{"compound": "L12 Ni3Pt", "system": "double counting: fixed, kelvin: 600", "method": "PBEsol+DMFT at 600 K with a fixed double counting", "proportion of states on the magnetic ions at the poorer edge of the DMFT band gap, defined as 0 if the gap is absent or set by a broad band [%]": 0.0}
{"compound": "zirconium vanadium germanide ZrVGe", "space_group": "I4/mmm, #139", "method": "DFT (r2SCAN)", "atomic volume [Å3/atom]": 17.1}
{"compound": "Cs3I3O7", "space_group": "P1, #1", "system": "wavelength: 1064", "method": "at 1064 nm, r²SCAN carried to HSE06's gap by Miller's rule", "maximum phase-matched d_eff at 1064 nm [pm/V]": 4.69, "d_eff²/n³ for phase-matched SHG at 1064 nm [pm²/V²]": 3.93, "Kurtz–Perry effective NLO coefficient d_KP at a fundamental wavelength of 1064 nm [pm/V]": 6.23, "maximum SHG coefficient d for parallel pump and harmonic polarizations at 1064 nm [pm/V]": 10.88}
{"compound": "GeO2", "space_group": "P63mc", "method": "DFT (r2SCAN)", "atomic volume [Å3/atom]": 21.8, "measured": "GeO2 (P42/mnm): volume 9.21 Å³/atom (diffraction)"}